Computed values

Within DFT (r2SCAN), HfSn3Se8 in R-3m, rhombohedral is found to have an atomic volume of 27.0 Å³/atom. C15 HfCo2 in Fd-3m, cubic was studied in DFT (PBE), where its atomic volume equals 13.6 Å³/atom. In experiments on it, the volume is 13.68 Å³/atom (diffraction). CoPdNi2Ge2Si2 in Pm, monoclinic (1 + 1 superlattice) was studied in DFT (PBEsol), where its atomic volume equals 13.0 Å³/atom. Within rigid-ion Morse (force field), GdScO3 in P-3m1 (4 + 4 superlattice) is found to have an atomic volume of 13.2 Å³/atom. In experiments on GdScO3 (Pnma), the volume is 12.47 Å³/atom (diffraction). Within MACE-MPA-0 (machine-learned potential), HgHfO3 in R-3c, rhombohedral is found to have an atomic volume of 13.4 Å³/atom. hcp Al in P63/mmc, hexagonal was studied in PET-OMAD-S (machine-learned potential), where its atomic volume equals 16.3 Å³/atom. In the lab, Al (Fm-3m) shows a volume of 16.41 Å³/atom (diffraction). Within DFT (LDA), AgCuIn2S4 in I-4 is found to have an atomic volume of 21.5 Å³/atom. Within DFT (PBEsol), AlGaPAs in Pmm2 (3 + 3 superlattice) is found to have an atomic volume of 21.5 Å³/atom. Within DFT (PBE), hexagonal close-packed Lu is found to have an atomic volume of 29.2 Å³/atom. Experiment gives Lu (P63/mmc) a volume of 29.50 Å³/atom (diffraction). Within RPBE, Mg3In3SiGe in P1, triclinic (2 + 2 superlattice) is found to have an atomic volume of 24.7 Å³/atom. Within DFT (PBE), KLaBi in Imm2, orthorhombic is found to have an atomic volume of 38.8 Å³/atom. Mg3O2S in P-3m1, trigonal was studied in DFT (PBEsol), where its atomic volume equals 11.9 Å³/atom. Within GFN1-xTB (tight binding), ordered Al0.5Ga0.5P0.5As0.25Sb0.25 in C2, monoclinic (1 + 1 superlattice) is found to have an atomic volume of 23.1 Å³/atom. CoNiSi4 in P4/nmm (2 + 2 superlattice) was studied in DFT (LDA), where its atomic volume equals 12.5 Å³/atom. Within DFT (r2SCAN), ordered Hf0.25Zr0.75N in Cmmm, orthorhombic is found to have an atomic volume of 11.9 Å³/atom. ordered In0.75Al0.25As0.5P0.5 in Cm, monoclinic (2 + 2 superlattice) was studied in DFT (PBEsol), where its atomic volume equals 25.3 Å³/atom. InAlN2 in I-42d was studied in DFT (PBE), where its atomic volume equals 13.1 Å³/atom. ordered In0.5Al0.5As in Pmc21, orthorhombic was studied in DFT (PBEsol), where its atomic volume equals 25.3 Å³/atom. Within PET-OMAD-S (machine-learned potential), ordered Al0.5Ga0.5P in P-4m2, tetragonal (2 + 2 superlattice) is found to have an atomic volume of 20.3 Å³/atom. Within DFT (PBE), ordered Hf0.5Ti0.5O2 in I-4m2, tetragonal (1 + 1 superlattice) is found to have an atomic volume of 12.9 Å³/atom. ZnCdHg2S4 in Pm (2 + 2 superlattice) was studied in PW91, where its atomic volume equals 25.1 Å³/atom. SrCoO2 in P4/mmm was studied in rigid-ion Morse (force field) (remark: doubtful: it relaxed to a cell whose proportions differ from the given one's by over 8%), where its atomic volume equals 14.0 Å³/atom. Within DFT (PBEsol), Sn2CSi in P-4m2, tetragonal is found to have an atomic volume of 21.1 Å³/atom. BiRuO3 in R3c was studied in MACE-MPA-0 (machine-learned potential), where its atomic volume equals 12.8 Å³/atom.